First-principles data

## Ge2Sb2SeTe4 [Cm]
HSE06@PBE results
calculated E_gap: 0.44 eV
experiment: Ge2Sb2SeTe4 (alloy, R-3m): band gap 0.59 eV (film, FTIR reflectance and ellipsometry)

## Mg3ZnS4 [P4/mmm], at 6 GPa
r²SCAN+D4 results
calculated E_gap: 1.58 eV

## 3C-SiC
GW (G₀W₀@LDA) results
calculated E_gap: 2.26 eV
experiment: band gap 2.3 eV

## SnS2, freestanding sheet, +4% biaxial strain in its plane
HSEsol results
calculated E_gap: 2.42 eV

## In3Ga2BN6 [P3m1], at 7.5 GPa
HSE06@PBE results
calculated E_gap: 1.30 eV

## gamma-Ge3N4 [Fd-3m], -1.5% biaxial strain in the (001) plane
PBE+D3(BJ) results
calculated E_gap: 2.04 eV

## SiSe2 [Ibam], on the lattice of SiS2
WC results
calculated E_gap: 0.99 eV
experiment: unstrained SiSe2 (phase not stated): band gap 2.4 eV

## TaNbP2 [C2]
HSE06 hybrid DFT results
calculated E_gap: 0.00 eV

## V3C2F [P-4m2], -2.4% biaxial strain in the (001) plane
DFT (PBE) results
calculated E_gap: 0.00 eV

## SnGe7Se5Te3 [Pm], +4.5% biaxial strain in the (001) plane
DFT-LDA results
calculated E_gap: 0.55 eV

## Cs2Sn2Cl3Br3 [P4mm], +1.6% uniaxial strain along [100]
DFT (PBE) results
calculated E_gap: 0.69 eV
experiment: unstrained CsSnCl1.5Br1.5 (alloy, Pm-3m): band gap 2.26 eV (diffuse reflectance)

## MgZnSi2O6 [Cm]
rSCAN results
calculated E_gap: 2.42 eV

## HgZnS2 [R3m], +2% biaxial strain in the (0001) plane
HSE06@PBE results
calculated E_gap: 1.26 eV

## CdZn3O4 [Cm], +1% uniaxial strain along [100]
HSE06@PBE results
calculated E_gap: 1.86 eV
experiment: CdZn3O4 (alloy, P63mc): band gap 2.46 eV (film, near-band-edge luminescence)

## PtAg [P-6m2]
AM05 results
calculated E_gap: 0.00 eV

## Ga2BAs3 [Imm2]
HSE06@PBE results
calculated E_gap: 1.14 eV

## Mg3CdZn2O6 [P3m1], at 2.5 GPa
HSE06@PBE results
calculated E_gap: 3.33 eV

## RuIrAg2Al5 [Pmm2], on the lattice of RuIrCu2Al5
DFT (PBEsol) results
calculated E_gap: 0.00 eV

## In3AlP3As [P3m1], +1.5% uniaxial strain along [0001]
DFT (PBEsol) results
calculated E_gap: 0.43 eV

## MnH2O2 [P-3m1], on the lattice of MgH2O2
DFT-LDA results
calculated E_gap: 0.71 eV

## Ba3Ti2SnO9 [Pmm2]
r2SCAN meta-GGA results
calculated E_gap: 2.44 eV

## InGaS2, freestanding sheet, +1% biaxial strain in its plane
HSE06 hybrid DFT results
calculated E_gap: 2.87 eV

## AsSbSTe2, freestanding sheet, +3.2% biaxial strain in its plane
HSE06+D3(BJ) results
calculated E_gap: 1.12 eV

## MgCdZn3Te5 [R3m]
DFT (PBEsol) results
calculated E_gap: 0.94 eV

## Ba3HfZr2O9 [Cmmm], on the lattice of Pb3HfZr2O9
DFT (PBE) results
calculated E_gap: 3.30 eV

## WTaSi2 [Pmc21]
DFT-LDA results
calculated E_gap: 0.00 eV

## InGaSe3 [C2/m], on the lattice of InGaS3
DFT (PBEsol) results
calculated E_gap: 0.00 eV

## ZrVC2 [R-3m]
DFT-LDA results
calculated E_gap: 0.00 eV

## Al3As2Sb [P3m1], +1.5% uniaxial strain along [0001], other dimensions held
DFT (PBEsol) results
calculated E_gap: 0.54 eV

## tetragonal PbTiO3, +1.2% biaxial strain in the (100) plane
DFT (PBEsol) results
calculated E_gap: 1.65 eV

## Ti4CN [I-4m2], +1% uniaxial strain along [100]
DFT (PBEsol) results
calculated E_gap: 0.00 eV

## AlNbO4 [P-4m2], at 2 GPa
GW (G₀W₀@PBE) results
calculated E_gap: 3.50 eV